TM gives HgInAs (C2/m, #12) a density of states N(E) averaged over approximately EF ± 0.2 eV of 0.356 states/eV per atom.

Experimentally, Bi4Ti3O12 (Fmmm) has a volume of 12.97 Å³/atom (diffraction). MACE-MPA-0+D3(BJ) (machine-learned potential) predicts that tetragonal Bi4Ti3O12 has a cell volume per atom of 13 Å³ per atom.

PBEsol gives Ag2GaO4 (I41/a) a cell volume per atom of 11 Å³ per atom.

MS-PBEl predicts that Al8C2S7O (Cm, #8) (+0.75% (010) biaxial strain) has a cell volume per atom of 19 Å³ per atom.

PBEsol+DMFT predicts that Zr3Ti3Ga2 (P-6m2) (on the lattice of Zr3Ti3Sn2) has a largest local d moment surviving at long times in the paramagnet of 0.279 μB, a largest instantaneous d-electron local moment of 1.677 μB and a quasi-particle mass in units of the bare band mass of 1.213.

optPBE-vdW predicts that RuPdPt6Ge4 (Pm, #6) has a density of states N(E) averaged over approximately EF ± 0.4 eV of 0.363 states/eV per atom.

GLLB-SC gives NaAg3HfTe4 (P-43m) (+1.6% uniaxial strain along [001]) a direction-averaged hole mass mh (harmonic mean) of 0.542 mₑ.

PBEsol gives MgSc2SiN4 (I-42m) a calculated minimum vertical band gap of 2.898 eV.